Q: What does r²SCAN give for Hf2Ni4ZnGa [P-3m1] (-0.8% uniaxial deformation along [1-100])?
A: The mean transverse strain is 0.276 %.

Task: estimate the r²SCAN result for Li9NS3 [Pm-3m].
Answer: volume 12.5 Å³ per atom

Q: What does MACE-MPA-0 (machine-learned potential) give for AlSn [P-6m2]?
A: The formation energy is 0.15 eV per atom.

Task: estimate the GGA-PBEsol result for CoAg2Sn4 [C2/m].
Answer: volume 20.5 Å³ per atom

Q: What does r²SCAN give for WTa2Al8 [C2/m]?
A: The density of states within about 0.4 eV of the Fermi level is 0.358 states/eV per atom.

Task: estimate the GGA-PBEsol result for EuNiCu2 [R3m].
Answer: magnetic moment 1.74 μB per atom

Task: estimate the PBEsol+DMFT result for TaTiMn4B2 [Amm2] (uniaxial [100] strain of +2.4%, laterally clamped).
Answer: largest lasting moment of a d shell in the paramagnet 0.454 μB, largest instantaneous moment of a d shell 1.987 μB and mass enhancement of the quasiparticles 1.479

Q: What does GGA-PBEsol give for ordered Fe3Si0.5Ge0.5 [P4/mmm] (spin-unpolarized)?
A: The volume is 10.5 Å³ per atom.

Measurements on PbS0.5Se0.5 (alloy, Fm-3m) find a band gap of 0.33 eV (300 K).
Task: estimate the HISS+SOC result for ordered PbS0.5Se0.5 [R3m].
Answer: calculated smallest direct gap 0.988 eV

Task: estimate the PET-MAD-S 1.6 (machine-learned potential) result for Ba2CaF6 [I4/mmm].
Answer: lowest optical phonon at the zone centre (negative if imaginary) -38.11 cm⁻¹

Task: estimate the GGA-PBEsol result for Ga3AlBN5 [R3m].
Answer: electron effective mass 0.25 electron masses

Q: What does GGA-PBEsol give for In2AlSe4 [I-4]?
A: The density of states within about 0.2 eV of the Fermi level is 0.330 states/eV per atom.